Crystal & Symmetry & System & measured & Functional & Computed bandgap [eV] \\
\hline
Cr3Si-type V3Pt & - & under 6 GPa & V3Pt (Pm-3n) at ambient pressure: band gap = 0 eV (a metal, no gap) & revTPSS & 0.0 \\
orthorhombic Ni2SbAsO8 & Imm2, no. 44 & - & - & DFT-PBEsol & 0.0 \\